Calculated properties

crystal, space group, system, method, remark, computed energy band gap [eV], lab value
monoclinic Zr4V4W3Re, No. 12, -, AM05, -, 0.00, -
rhombohedral GaAl3O6, No. 146, -3% axial strain in the [0001] direction, PBE0@PBE, -, 6.99, "GaAl3O6 (alloy, R-3c): band gap = 7.88 eV (film, XPS energy-loss onset)"
tetragonal Be2TeS, No. 115, -, DFT-PBE, -, 1.65, -
monoclinic Cd3ZnSe4, No. 4, -, HSE06@PBE, -, 1.54, -
calcite CaCO3, No. 167, external pressure of 2 GPa, PBE0@PBE, -, 8.04, -
tetragonal Ba3Sn2, No. 96, -1.5% axial strain in the [001] direction, HSE06@PBE, "doubtful: the k-points may have missed a band edge, or a crossing of bands", 0.87, -
hexagonal HfCo6Ge6, No. 191, "biaxial ε_∥ = +2.4%, (0001) plane", DFT-r2SCAN, -, 0.00, -
NaBiSn2O6, P4mm, -, DFT-PBE, -, 1.37, -
cubic BaSeO4, No. 216, fixed BaSO4 cell, PBE0@PBE, -, 6.30, -
monoclinic In3Ga2AlSb6, No. 8, -, rev-vdW-DF2, -, 0.00, -
trigonal HfZrSSe3, No. 156, "biaxial ε_∥ = -1.5%, (0001) plane", DFT-HSE06, "doubtful: the step to a band edge, which was taken from another method's bands, may not hold here", 0.64, -
hexagonal ScRu2, No. 194, -, AM05, -, 0.00, "band gap = 0 eV (C14, a metal, no gap)"
In2AlGaSe6, P-6m2, -, DFT-r2SCAN, -, 0.00, -
tetragonal Sb2POI, No. 129, -, RPBE, -, 0.00, -
CdI2-type CoBr2, -, -, DFT-HSE06, -, 3.33, "CoBr2 (P-3m1): band gap = 3.0 eV (film, 1 layer, scanning tunnelling spectroscopy)"
monoclinic BiSbSeTe2, No. 8, "+4.5% equibiaxial strain in (001), other strain components zero", r2SCAN+D3(BJ), -, 0.55, -
orthorhombic InAlAsSb, No. 25, "+1% equibiaxial strain in (001), other strain components zero", DFT-PBEsol, -, 0.00, -
monoclinic Zn2SnGeN4, No. 7, +2% axial strain in the [100] direction, DFT (LDA), -, 0.90, -
anatase TiO2, I41/amd, at 2 GPa, DFT-PBE, -, 2.05, "TiO2 (anatase, I41/amd) at ambient pressure: band gap = 3.3 eV"
SnSi3, P-4m2, +5.4% shear strain between [100] and [001], DFT-PBEsol, -, 0.00, -
monoclinic In3Al5As8, No. 8, -, BLYP+D3, -, 1.07, -
monoclinic SnGe3Te4, No. 12, -1.6% axial strain in the [001] direction, DFT-PBEsol, -, 0.00, -
PtPb4, P4/nbm, at 6 GPa, DFT-PBEsol, -, 0.00, "PtPb4 (P4/nbm) at ambient pressure: band gap = 0 eV (a metal, no gap)"
tetragonal Ce3SnO8, No. 123, -, r2SCAN0, -, 3.30, -
β-Na3PS4, -, "[111] axis strained by +4.5%, remaining dimensions unchanged", HSE06@PBE, -, 3.36, "unstrained Na3PS4 (P-421c): band gap = 4.05 eV (powder, UV-vis diffuse reflectance)"
HfSnSe4, Cmmm, -, DFT (LDA), -, 0.00, -
ZnTe, F-43m, -, GW (G0W0@PBEsol), -, 2.22, band gap = 2.39 eV (2 K)
trigonal Y3Sc2BN6, No. 156, -, DFT-HSE06, -, 1.11, -
NaSr2LaTi4O12, P-42m, -0.8% biaxial strain in the (001) plane, HSE03, -, 3.07, -
WMoSe2Te2, P-6m2, "+1.5% biaxial strain in the (0001) plane, other dimensions held", B3PW91, "doubtful: the step to a band edge, which was taken from another method's bands, may not hold here", 0.98, -
orthorhombic Mg5CuO6, No. 65, -, BLYP, -, 0.00, -
PbSeO3, -, nanosheet, PBE0@PBE, -, 5.66, -